Calculated properties

PtNiGeSi in P2_1, #4 by PET-OMat-S (machine-learned potential) (remark: without LO-TO splitting) → highest zone-center phonon frequency 356 cm⁻¹
AgCuO (silver copper oxide) in Cmme, #67 by PBE+D3 → calculated band gap 0.32 eV
ordered AlP0.6As0.4 in R3m, #160 by DFT-PBE → hole mass (harmonic mean over directions) 0.385 m_e
defect chalcopyrite cadmium indium telluride by DFT-PBEsol → lattice constant a 6.236 Å, lattice constant c 12.42 Å, density 5.861 g/cm³, mean distance to the nearest neighbour 2.809 Å [measured: a = 6.204, c = 12.4 Å (thiogallate), density = 5.9 g/cm³ (defect chalcopyrite)]
PtNi5Al2 intermetallic in R-3m, #166, at a pressure of 4 GPa by DFT-PBE → density of states within about 0.2 eV of the Fermi level 0.750 states/eV per atom
LaY2N3 (lanthanum yttrium nitride) in P-3m1, #164 by MACE-MPA-0 (machine-learned potential) → formation energy -1.60 eV per atom
Co2Cu3Al3 intermetallic in P-6m2, #187 by DFT-PBE → density 6.122 g/cm³, mean distance to the nearest neighbour 2.381 Å, lattice constant a 4.051 Å, lattice constant c 7.434 Å, mean distance from the Co site to its 11 nearest neighbours 2.534 Å
ordered Hf0.5Zr0.5S2 in C2/m, #12 by HSE06@PBE → calculated smallest direct gap 1.681 eV
La3Sc3Tl2C2 (lanthanum scandium thallium carbide) in P-4m2, #115 by PET-MAD-S 1.6 (machine-learned potential) → formation energy -0.49 eV per atom
TiVW2N2 (titanium vanadium tungsten nitride) in C222_1, #20 by PET-OMat-S (machine-learned potential) → bulk modulus 212 GPa
YIn2Cu3O6 (yttrium indium copper oxide) in C2/m, #12, [001] axis strained uniaxially by +1.2% by DFT-PBEsol → energy relative to the unstrained cell 0.687 meV/atom, uniaxial stress, positive in tension 1.383 GPa
Na2YAuCl6 (sodium yttrium gold chloride) in Fm-3m, #225, at a pressure of 2 GPa by GLLB-SC (remark: doubtful) → mean electron effective mass 0.53 electron masses
LiAuB2C2 in P-3m1 by DFT-PBE → volume 12.5 Å³ per atom
wurtzite indium(III) arsenide in P6_3mc, #186 by r²SCAN+D3(BJ) → volume 28.1 Å³ per atom [measured: InAs (F-43m): volume = 27.79 Å³/atom (diffraction)]
Ba2LaSbO6 in R-3, #148, strained +1.5% in shear between [1-100] and [11-20] by DFT-PBEsol (remark: doubtful) → mean electron effective mass 0.62 electron masses
cadmium tetraphosphide (CdP4) in P2_1/c, #14, [001] axis strained uniaxially by +1.5% by DFT-PBEsol → volume 20.2 Å³ per atom [measured: unstrained CdP4 (P21/c): volume = 20.67 Å³/atom (diffraction)]
Ta2NbC3 in Immm by revPBE → density of states within about 0.2 eV of the Fermi level 0.311 states/eV per atom
SnSb2Te4, sheet by DFT-PBE → ionization potential 5.00 eV
TiSnS4 (titanium tin sulfide) in Cm, #8, -2% equibiaxial strain in (100) by r²SCAN+D3(BJ) → lattice constant a 24.39 Å, lattice constant b 3.460 Å, lattice constant c 6.104 Å, density 3.924 g/cm³, mean distance to the nearest neighbour 2.451 Å, shortest distance from S to its first shell of neighbours 2.416 Å
Pt2ZnSn intermetallic in F-43m, #216, at a pressure of 12 GPa by DFT-PBEsol → lowest optical phonon at the zone centre (negative if imaginary) 117.1 cm⁻¹
In4Al2NSb5 in P3m1, #156 by DFT (r2SCAN) (remark: doubtful: it includes the strain energy of another functional's geometry) → formation energy -0.09 eV per atom
gallium monosulfide (GaS), freestanding sheet by PET-OMAD-S (machine-learned potential) → mean in-plane Young's modulus of the sheet 79.19 N/m
tantalum monophosphide (TaP) in P-62m, #189 by DFT (r2SCAN) → density of states within about 0.2 eV of the Fermi level 0.324 states/eV per atom
CrTiSiN in R3m, #160, -1% equibiaxial strain in (0001) by DFT-PBEsol → density of states within about 0.2 eV of the Fermi level 0.952 states/eV per atom, mean Fermi velocity 2.232 10⁵ m/s, spin polarisation near the Fermi level -7.93 %, largest spin moment on one atom 0.390 μB, energy relative to the unstrained cell 2.386 meV/atom, mean in-plane stress, positive in tension -2.884 GPa